Computed values

Compound; Symmetry; System; Functional; Remark; Result; experiment
NbZr4C3N2; R-3m; -; GGA-PBEsol; -; atomic volume 12.0 Å^3/atom; -
TaNb; Cmmm; -; mBEEF; -; "DOS within ~0.2 eV of E_F 1.385 states/eV per atom; average Fermi velocity 5.518 10⁵ m/s"; -
aluminum tetraoxycarbide; Cmc21; +1.5% axial strain in the [001] direction; MACE-MPA-0 (machine-learned potential); -; atomic volume 12.7 Å^3/atom; unstrained Al4CO4 (Cmc21): volume 12.46 Å³/atom (diffraction)
ScBi2S4I; C2/m; -; r²SCAN; doubtful; direction-averaged hole mass m_h (harmonic mean) 0.544 m0; -
Ga2In2SSe3; Pm; biaxial ε_∥ = -2.4%, (001) plane; vdW-DF-C09; -; average electron effective mass 0.17 m0; -
Y4NO3; Pm-3m; -; SevenNet-l3i5 (machine-learned potential); -; lowest q = 0 optical phonon frequency ν_opt (minus sign if imaginary) 161.1 1/cm; -
SnPb2CdS4; C2/m; -; GGA-PBEsol; -; "mass per unit volume 6.789 g/cm3; mean NN distance 2.797 Å; lattice parameter a 13.48 Å; lattice parameter b 4.053 Å; lattice constant c 7.028 Å; lattice parameter β (conventional cell) 99.70 deg"; -
CaSrS4; C2/m; -; GW (G0W0 from r²SCAN); -; calculated smallest direct gap 2.369 eV; -